Calculated properties

[r2SCAN+D3(BJ)] β-gallium monosulfide, started as P63/mmc: calculated E_gap = 1.91 eV; vs measured: band gap = 2.55 eV (derivative of transmittance and reflectance spectra)
[r²SCAN] MoSSe, 2D sheet, -2% biaxial strain in its plane: lowest optical-branch frequency at the BZ center (negative for an imaginary mode) = 137.2 1/cm
[PET-OMat-S (machine-learned potential)] CuCoNiAl3 in P3m1, No. 156: formation energy per atom = -0.48 eV atom⁻¹
[TPSS] W3MoSe8 in Imm2, No. 44, -2.25% biaxial strain in the (010) plane, other dimensions held: calculated lowest direct bandgap = 1.071 eV
[BLYP+D3] PbMg2SeTe2 in Imm2, No. 44, +1% uniaxial strain along [010]: calculated E_gap = 1.55 eV
[GGA-PBE] Al12As9SbP2 in Pm, No. 6, -1.2% biaxial strain in the (010) plane: average electron effective mass = 0.32 m₀
[vdW-DF-C09] KLaZr2O6 in Imm2, No. 44: calculated E_gap = 3.54 eV
[GGA-PBEsol] Sr in C2/m: minimum nearest-neighbour distance for Sr = 4.187 angstrom
[GGA-PBE] Ga2PAs in P-4m2, +0.5% biaxial strain in the (100) plane: hole effective mass (harmonic mean over directions) = 0.109 m₀, strain energy = 0.505 meV per atom, average of the two in-plane principal stresses (tension taken as positive) = 0.761 GPa
[EAM (force field)] FePtNi2 in Pmm2, No. 25, +0.75% uniaxial strain along [100]: volume = 11.8 A^3/atom
[GGA-PBE] MgZn3Se4 in P3m1, No. 156, +4.5% biaxial strain in the (0001) plane: strain energy = 28.18 meV per atom, average of the two in-plane principal stresses (tension taken as positive) = 4.151 GPa
[GGA-PBE] CuSnAl4O8 in C2/m, No. 12: density of states within about 0.4 eV of the Fermi energy = 0.182 states/eV per atom
[HSEsol] BaH2 (barium dihydride) in Fm-3m, No. 225: calculated E_gap = 2.04 eV
[CHGNet 0.3.0 (machine-learned potential)] La2FeTiO6 in P4/mmm, No. 123: volume = 12.4 A^3/atom
[r2SCAN+rVV10] WCo2Ni2Si7 in R3m, No. 160: volume = 13.0 A^3/atom
[r²SCAN] TiNbGe2 in Cmmm, No. 65, at 5 GPa: a = 3.615 angstrom, length of lattice vector b = 4.658 angstrom, c lattice constant = 7.530 angstrom, density ρ = 7.491 g/cm^3, average nearest-neighbor distance = 2.590 angstrom
[SevenNet-l3i5+D3(BJ) (machine-learned potential)] HfSnS4 in P2/m, No. 10 (remark: without LO-TO splitting): highest phonon wavenumber at q = 0 (without LO–TO splitting) = 326 1/cm
[PBE+D4] Al2PAs in R3m, No. 160, -3.6% biaxial strain in the (11-20) plane, other dimensions held: calculated lowest direct bandgap = 2.053 eV
[CHGNet 0.3.0 (machine-learned potential)] CdZnSSe in Pmm2, No. 25, +1.2% uniaxial strain along [010]: strain energy = 0.504 meV per atom, σ (uniaxial, tension positive) = 0.456 GPa
[GGA-PBEsol] LaLuO3 (lanthanum lutetium oxide) in P21/m, No. 11: a = 5.798 angstrom, length of lattice vector b = 3.729 angstrom, c lattice constant = 6.566 angstrom, density ρ = 8.467 g/cm^3, average nearest-neighbor distance = 2.238 angstrom, ∠(a, c) of the conventional cell = 90.70 °
[GGA-PBEsol] InGa2AlP4 in Amm2, -2% biaxial strain in the (100) plane (remark: doubtful): ⟨ε_∞⟩ = 10.13, directionally averaged long-wavelength refractive index = 3.183
[GW (G0W0 from PBE)] wurtzite carborundum, -2% biaxial strain in the (0001) plane: calculated E_gap = 2.87 eV; vs measured: unstrained SiC (2H, P63mc): band gap = 3.3 eV (298 K, indirect, approximate)
[rev-vdW-DF2] GeO in Pbcm: largest normal-mode wavenumber at the simulation cell's Brillouin-zone center = 516.5 1/cm
[DFT-LDA] SnGe in P63mc, No. 186, +2.4% uniaxial strain along [0001]: lowest optical-branch frequency at the BZ center (negative for an imaginary mode) = 43.90 1/cm
[GGA-PBE] Ni4GeAs8 in I41/a, No. 88: volume = 17.5 A^3/atom
[DFT-LDA] YScGaN3 in Imm2, No. 44: calculated lowest direct bandgap = 1.492 eV
[DFT-LDA] NiHgAsBr in P3m1, No. 156: formation energy per atom = -0.19 eV atom⁻¹
[GGA-PBEsol] NaMnO2 in P2/c, -0.8% biaxial strain in the (010) plane: d_max from Na to its first coordination shell = 2.389 angstrom, lattice strain perpendicular to the (010) planes = 0.453 %
[GGA-PBE] WCoGe in P3112: density of states within about 0.2 eV of the Fermi energy = 0.807 states/eV per atom
[HSE] MnSe (manganese monoselenide) in P63/mmc, No. 194 (remark: doubtful: the step to a band edge, which was taken from another method's bands, may not hold here): calculated lowest direct bandgap = 2.308 eV; vs measured: MnSe (F-43m): band gap = 3.4 eV (film)
[GW (G0W0 from PBE)] GaBNP in P3m1, No. 156: calculated E_gap = 1.32 eV
[MACE-MPA-0+D3(BJ) (machine-learned potential)] alpha-dirhodium trioxide, +1.5% biaxial strain in the (10-10) plane: volume = 10.9 A^3/atom